Formula & Space group & System & Functional & Result & experiment \\
\hline
Pb3SnHf2O9 & P4/mmm & - & AM05 & hole mass (harmonic mean over directions) 1.691 m_e & - \\
Sc4YAlN6 & C2/m & - & SevenNet-l3i5 (machine-learned potential) & lowest optical phonon at the zone centre (negative if imaginary) -67.79 cm⁻¹ & - \\
GeHfN2 & R-3m & - & optB88-vdW & mean electron mass 0.71 electron masses & - \\
Sc3Ga2N5 & C2/m & (100) biaxial strain, ε = -0.75% & PBEsol & mean electron mass 0.37 electron masses & - \\
cubic perovskite potassium metaniobate & - & - & HSE06 & calculated smallest direct gap 3.255 eV & - \\
Li2Mg2CO & R3m & at 1.5 GPa & PBEsol & lattice constant a 3.649 Å; lattice constant c 17.31 Å; density 2.259 g/cm³; mean distance to the nearest neighbour 2.138 Å; shortest distance from C to its first shell of neighbours 2.043 Å; longest distance from C to its first shell of neighbours 2.189 Å & - \\
OsSnSe & Pmn2_1 & - & HSE06@PBE & calculated band gap 1.10 eV & - \\
Li3Au5 & P3m1 & - & PBEsol & volume 16.5 Å³ per atom & - \\
t-hafnium(IV) oxide & - & (001) biaxial strain, ε = -3% & GW (G0W0@LDA) & calculated smallest direct gap 6.608 eV & unstrained HfO2 (monoclinic, P21/c): smallest direct gap 5.61 eV (powder, 300 K, diffuse reflectance) \\
cubic spinel lithium manganese(III,IV) oxide & - & - & r2SCAN & volume 9.4 Å³ per atom & volume 9.98 Å³/atom (diffraction) \\
alpha-zirconium & P6_3/mmc & - & r2SCAN & volume 23.4 Å³ per atom & volume 23.28 Å³/atom (diffraction) \\
ZrWCB & R3m & - & PBE & volume 12.1 Å³ per atom & - \\